HSE06+D3(BJ) run on ScAs3S6 in P21/m, Cd substituting for As (site 1 of 3), 1 in 12 finished: computed largest Eg near the Fermi energy = 1.214 eV, computed occupied-unoccupied gap = 0.000 eV
HSE06 run on LaPO4 in P6_222 finished: computed largest Eg near the Fermi energy = 7.053 eV, computed occupied-unoccupied gap = 7.053 eV [expt.: LaPO4 (P21/c): band gap = 8.7 eV]
mBEEF run on ordered In0.25Ga0.5Al0.25Sb in I-4 finished: computed largest Eg near the Fermi energy = 0.504 eV, computed occupied-unoccupied gap = 0.504 eV
HSE06 run on alpha-PbO2 in Pbcn, point defect Fe_Pb, 1 in 8 (remark: doubtful: the moment doesn't fit the electron count, so bands are partly filled on this k-mesh) finished: computed largest Eg near the Fermi energy = 0.390 eV, computed occupied-unoccupied gap = 0.000 eV, net spin magnetisation per cell = 2.25 μ_B, maximum site-projected spin moment = 2.112 μ_B [expt.: undoped PbO2 (β, P42/mnm): optical gap = 1.7 eV]
DSH run on Ga4Al4NP7 in P1, point defect In_Ga (site 1 of 4), 1 in 8 finished: computed largest Eg near the Fermi energy = 1.087 eV, computed occupied-unoccupied gap = 1.087 eV
LDA run on rock-salt ZnO in Fm-3m, Se substituting for O, 1 in 27 finished: computed largest Eg near the Fermi energy = 0.466 eV, computed occupied-unoccupied gap = 0.466 eV [expt.: undoped ZnO (wurtzite, P63mc): band gap = 3.4 eV (300 K)]
HSE06+D3(BJ) run on In5Ga3Se7S in P1 finished: computed largest Eg near the Fermi energy = 1.372 eV, computed occupied-unoccupied gap = 1.372 eV
HSE06 run on ordered In0.375Al0.625P0.125As0.875 in Pm, neutral point defect v_Al (site 2 of 5), 32-atom cell finished: computed largest Eg near the Fermi energy = 0.984 eV, computed occupied-unoccupied gap = 0.000 eV
DD-RSH-CAM run on RbAg2FeV2O8 in P-3 (remark: not the ground state) finished: computed largest Eg near the Fermi energy = 4.829 eV, computed occupied-unoccupied gap = 4.829 eV, maximum site-projected spin moment = 4.414 μ_B [expt.: ordered moment = 3.3 μB (for Fe, 1.5 K, neutron powder diffraction)]
HSE06 run on ordered Ga0.25Al0.75N in P2_1, point defect Mg_Al (site 2 of 3), 1 in 12 (remark: doubtful: a missing or small moment may come from starting with too little spin, or none) finished: computed largest Eg near the Fermi energy = 4.691 eV, computed occupied-unoccupied gap = 0.000 eV [expt.: Ga0.25Al0.75N (alloy, wurtzite, P63mc): band gap = 5.25 eV (film, 300 K, deep-UV photoluminescence)]
r2SCAN run on CsC2N2I3 in Pmmn, P substituting for N, 1 in 8 finished: computed largest Eg near the Fermi energy = 3.371 eV, computed occupied-unoccupied gap = 3.371 eV
DD-r²SCANH run on FrLuO2 in P6_3/mmc, neutral point defect v_Lu, 32-atom cell (remark: doubtful: the cell's symmetry or starting geometry may have kept it from a lower structure) finished: computed largest Eg near the Fermi energy = 2.720 eV, computed occupied-unoccupied gap = 0.000 eV, net spin magnetisation per cell = 3 μ_B, maximum site-projected spin moment = 0.455 μ_B
DD-r²SCANH run on CaAsSe3 in P1, point defect Si_As (site 1 of 2), 1 in 6 (remark: doubtful) finished: computed largest Eg near the Fermi energy = 1.318 eV
DD-r²SCANH run on AgZn2AlO4 in I-42m, point defect Pb_Al, 1 in 4 (remark: doubtful) finished: computed largest Eg near the Fermi energy = 0.923 eV
HSE06 run on U3Pd3Sb4 in I-43d finished: computed largest Eg near the Fermi energy = 0.807 eV, computed occupied-unoccupied gap = 0.807 eV, maximum site-projected spin moment = 1.984 μ_B
HSE06 run on CdHg3Te4 in P-4m2 finished: computed largest Eg near the Fermi energy = 0.246 eV, computed occupied-unoccupied gap = 0.246 eV